With r²SCAN, we obtain for chalcopyrite ZnGeP2 in I-42d (-0.5% biaxial strain in the (001) plane) (remark: without LO-TO splitting) a highest optical phonon frequency at Γ of 396 1/cm. As measured, unstrained ZnGeP2 (I-42d) has a highest zone-centre phonon of 399 cm⁻¹ (optical phonon spectroscopy).